Simulation summary

Within DFT (r2SCAN), B₂IrLu₂ [P4/mbm] is found to have a formation energy per atom of -0.7 eV atom⁻¹.
Within hybrid DFT (HSE06), Al₂Dy₄LiO₁₂Ta [P1̄] (remark: 4f levels left out) is found to have a computed min. direct gap of 5.75 eV.
Within DFT (r2SCAN), the wurtzite lithium fluoride (101̄3) surface is found to have a surface energy γ of 0.8 J m-2. Measurements on LiF (Fm-3m) find a surface energy of 0.34 J/m² (single crystal).
Within Boltzmann equation in PET-MAD, on a structure that the potential relaxed and DFT didn't, Cs₂Ga₂O₉TaV [P2₁/m] (temperature: 300) is found to have an average lattice thermal conductivity at 300 K from the Boltzmann transport equation with a machine-learned potential of 1.18 W/m-K, a BTE-calculated κ_latt in the direction of easiest heat flow at 300 K (ML interatomic potential) of 1.34 W/m-K, a min. principal κ_L (300 K, BTE, MLIP) of 1.05 W/m-K, a MLIP-based Boltzmann-transport lattice thermal conductivity anisotropy (highest/lowest direction) at 300 K of 1.27, an average isotopically pure lattice thermal conductivity at 300 K (BTE, machine-learning potential) of 1.18 W/m-K and a MLIP-BTE average phonon linewidth normalized by frequency at 300 K of 3.88 %.
Within DFT (r2SCAN), the AsBZr₂ (101̄1) surface [P6₃/mmc] is found to have a surface energy γ of 1.9 J m-2.
Within Boltzmann equation in the hybrid HSE06, with Ta's mass set to 92.9, behierite (tantalum borate) (temperature: 300, mass of: Ta, mass: 92.9) is found to have an average κ_L at 300 K (HSE06 BTE, one element's mass modified) of 49.97 W/m-K, a lattice thermal conductivity along the most conductive direction at 300 K from the Boltzmann transport equation (HSE06, atomic mass of one element changed) of 59.42 W/m-K, a smallest eigenvalue of κ_lat (HSE06, phonon BTE, T = 300 K, one element's mass altered) of 45.24 W/m-K, a κ_L,max/κ_L,min at 300 K (HSE06 phonon BTE, mass of one element altered) of 1.31, a HSE06-BTE mean phonon thermal conductivity κ_ph at 300 K with no isotope disorder and the mass of one element substituted of 50.20 W/m-K and a mean frequency-normalised phonon broadening at 300 K from HSE06 Boltzmann transport with one element's atomic mass artificially changed of 0.57 %.
Zn2PN3 [Cmc21] was studied in Boltzmann equation in r2SCAN, where its fraction of the phonon thermal conductivity carried by interband tunneling at 300 K (r2SCAN BTE) equals 0.64 %, its r2SCAN anisotropy ratio (max/min) of the lattice thermal conductivity κ_L at 300 K equals 1.3, its lowest directional κ_L at 300 K (r2SCAN) equals 26.88 W/m-K, its mean relative phonon linewidth at 300 K (r2SCAN) equals 1.1 % and its Tr(κ_L)/3 at 300 K from DFT (r2SCAN) and the Boltzmann transport equation equals 30.07 W/m-K.
Ba₃MgS₃Te₂ [P6₃/m] was studied in r2SCAN+rVV10, where its bulk modulus K equals 29 GPa.
Within SCAN, B₄CrRu [Pmma] is found to have a total magnetic moment per atom of 0.0 Bohr magnetons per atom.
Within PBE0, HfO2 [C2/m] is found to have an average volume per atom of 15 Å³/atom. As measured, HfO2 (P21/c) has a volume of 11.53 Å³/atom (diffraction).
AuInO₂ [R3̄m] was studied in hybrid DFT (HSE06), where its average volume per atom equals 15 Å³/atom.
Within DFT (r2SCAN), LiPa₂Ru₄Sn [P4/mmm] is found to have an average volume per atom of 18 Å³/atom.
The (110) surface of Al4SnSb2Se [I-42m] was studied in DFT (r2SCAN), where its surface energy γ equals 0.6 J m-2.
As₄Co₆Mn [P6̄m2] was studied in DFT (r2SCAN), where its bulk modulus K equals 168 GPa.
Within Meep, on r2SCAN, Bi3Sb [R3m] is found to have an extinction ratio of the wire grid at 193 nm of 7.3 dB and a wire-grid polarizer transmittance at 193 nm of 20 %.
ordered SiTe₀.₅S₁.₅ [P2₁] was studied in hybrid DFT (HSE06), where its computed min. direct gap equals 3.13 eV and its computed band gap with SOC equals 3.00 eV.